First-principles data

Q: What does r2SCAN, from the Fermi surface give for trigonal SnSb4As3 [P-3m1]?
A: The average plasma frequency is 1.79 eV.

Q: What does DFT (r2SCAN) give for tetragonal Sc15Ti16N32 [P-4m2]?
A: The D_calc is 4.78 g/cc, the E_coh per atom is 6.58 eV/atom and the N(EF) is 0.26 per eV per atom.

Q: What does r2SCAN+U give for Bi2FeGaO6 [R3]?
A: The mean atomic volume is 12 Å³/atom.

Task: estimate the DFT (r2SCAN) result for L21 Ni2NbAl.
Answer: magnetic moment 0.0 μB/atom

Q: What does DFT (r2SCAN) give for Sr3Ca2Ge [P4132]?
A: The bulk elastic modulus is 18 GPa.

Q: What does DFT (r2SCAN) give for rhombohedral CaGa2Si2As2 [R-3m]?
A: The r2SCAN high-frequency relative permittivity is 11.71.

Task: estimate the r2SCAN+rVV10 result for trigonal Sr6CaY2O9 [P-31m].
Answer: mean atomic volume 16 Å³/atom

Q: What does Boltzmann equation in PET-MAD, on a structure that the potential relaxed and DFT didn't give for orthorhombic GeO2 [Pbcn] (temperature: 300, grain: 20)?
A: The average lattice thermal conductivity at 300 K from the Boltzmann transport equation with a machine-learned potential is 28.53 W/m-K, the phonon thermal conductivity in the direction of highest conductivity at 300 K from Boltzmann transport calculations with an ML potential is 30.59 W/m-K, the lattice thermal conductivity along the least conductive direction at 300 K (BTE, machine-learned potential) is 24.68 W/m-K, the κL,max/κL,min at 300 K (MLIP, BTE) is 1.24, the average isotopically pure lattice thermal conductivity at 300 K (BTE, machine-learning potential) is 29.63 W/m-K and the phonon ⟨Γ/ω⟩ at 300 K (MLIP, BTE) is 0.85 %.
As measured, GeO2 (P42/mnm) has a thermal conductivity of 52.9 W/(m K) (film, 1100 nm, along c, 300 K, time-domain thermoreflectance).

Q: What does r2SCAN+rVV10 give for tetragonal Ag2Zn2Se3 [I-4m2]?
A: The bulk elastic modulus is 68 GPa.

Q: What does strained cells' stresses (r2SCAN) give for rutile SnO2?
A: The longitudinal modulus used as AMSET input is 335 GPa.

Task: estimate the DFT (r2SCAN) result for YCu4Si3 [P4/mmm].
Answer: mean atomic volume 15 Å³/atom

Task: estimate the Boltzmann equation in r2SCAN+U result for bunsenite (NiO) (temperature: 300) (remark: without scattering by spins).
Answer: average lattice thermal conductivity at 300 K (r2SCAN+U) 41.9 W/m-K, smallest principal value of the lattice thermal conductivity tensor at 300 K from the Boltzmann transport equation with r²SCAN+U 41.90 W/m-K and κ_lat anisotropy ratio (max/min) at 300 K from BTE calculations using r2SCAN with a Hubbard U correction 1.00
Experimentally, it has a thermal conductivity of 20 W/(m K) (ceramic, 300 K, 11.5% porosity).

Task: estimate the r2SCAN+rVV10 result for monoclinic Sr3YO4 [P2/c].
Answer: magnetic moment 0.0 μB/atom

Task: estimate the DFT (r2SCAN) result for hexagonal Hf3Ru3As2P [P-62m].
Answer: ΔHf -1.0 eV/atom

Task: estimate the r2SCAN+rVV10, for the best-conducting or the mean polarisation result for rhombohedral Bi9Te [R3m].
Answer: lowest plasmon energy ħω_p (highest-conductivity or averaged polarization) 13.88 eV

Task: estimate the DFT (r2SCAN) result for rhombohedral KNaTaWO6 [R3m].
Answer: computed E_gap 0.0 eV

Q: What does Meep, on r2SCAN+U with the gap of HSE06 give for trigonal Rh2WO6 [P312]?
A: The extinction ratio of the wire-grid polariser at a wavelength of 365 nm is 23.3 dB and the wire-grid polarizer transmittance at 365 nm is 68 %.

Q: What does r2SCAN+rVV10 give for rhombohedral Lu2SbTe [R-3m]?
A: The mean atomic volume is 27 Å³/atom.

Task: estimate the DFT (r2SCAN) result for tetragonal Ag4Al [I4/m].
Answer: computed E_gap 0.0 eV

Task: estimate the Boltzmann equation in the hybrid HSE06 result for orthorhombic GaVO4 [Cmcm] (temperature: 300).
Answer: orientationally averaged κph at T = 300 K from the BTE with HSE06 force constants 11.17 W/m-K, κL along the lowest-κL direction (HSE06, 300 K) 8.80 W/m-K, max-to-min anisotropy ratio of the phonon thermal conductivity at 300 K from HSE06 BTE calculations 1.59, average phonon linewidth-to-frequency ratio at 300 K from the Boltzmann transport equation with HSE06 1.89 % and HSE06 BTE fraction of phonon thermal conductivity arising from intermode tunneling at 300 K 3.28 %

Task: estimate the r2SCAN+rVV10 result for orthorhombic CsRbCd3Te4 [Ima2].
Answer: magnetic moment 0.0 μB/atom

Q: What does r2SCAN, with a whole hole give for rhombohedral (CF4)(NOF3) [R3m] (element: N, hole: whole)?
A: The N K-edge energy at the first inflection point (full core hole) is 407.2 eV, the position of the first N K-edge XANES peak (full core hole) is 407.6 eV, the σ_abs at the first N K-edge XAS peak (FCH) is 18.866 Mb and the position of the most intense feature in the nitrogen K-edge spectrum calculated with a full 1s hole is 407.6 eV.

Task: estimate the hybrid DFT (HSE06) result for monoclinic SrPt4As6 [C2/c].
Answer: ΔHf -0.8 eV/atom

Task: estimate the hybrid DFT (HSE06) result for K2C2 [I41/acd].
Answer: magnetic moment 0.0 μB/atom